Simulation summary

Cu2Mn3O8 [No. 12] | a Pourbaix diagram (r2SCAN+U, with tabulated energies of ions and oxides) | maximum fraction of atoms other than O and H dissolved or released as gas at pH 14 between 0.6 and 1.5 V 100 % | Pilling–Bedworth ratio for the O-containing solids formed at the material's least stable point from 0.6 to 1.5 V at pH 14 0.0 | maximum aqueous decomposition free energy ΔG_pbx between 0.6 and 1.5 V at pH 14 0.17 eV atom⁻¹
perovskite LaNiO3 [No. 167] | a Pourbaix diagram (r2SCAN+U, with tabulated energies of ions and oxides) | maximum fraction of atoms other than O and H dissolved or released as gas at pH 14 between 0.6 and 1.5 V 50 % | Pilling–Bedworth ratio for the O-containing solids formed at the material's least stable point from 0.6 to 1.5 V at pH 14 1.3 | maximum aqueous decomposition free energy ΔG_pbx between 0.6 and 1.5 V at pH 14 0.19 eV atom⁻¹
Ni12Fe11TiO32 [R-3m] | a Pourbaix diagram (r2SCAN+U, with tabulated energies of ions and oxides) | maximum fraction of atoms other than O and H dissolved or released as gas at pH 14 between 0.6 and 1.5 V 27 % | Pilling–Bedworth ratio for the O-containing solids formed at the material's least stable point from 0.6 to 1.5 V at pH 14 0.8 | maximum aqueous decomposition free energy ΔG_pbx between 0.6 and 1.5 V at pH 14 0.05 eV atom⁻¹
4H-SrMnO3 [P63/mmc] | a Pourbaix diagram (r2SCAN+U, with tabulated energies of ions and oxides) | maximum fraction of atoms other than O and H dissolved or released as gas at pH 14 between 0.6 and 1.5 V 100 % | Pilling–Bedworth ratio for the O-containing solids formed at the material's least stable point from 0.6 to 1.5 V at pH 14 0.0 | maximum aqueous decomposition free energy ΔG_pbx between 0.6 and 1.5 V at pH 14 0.14 eV atom⁻¹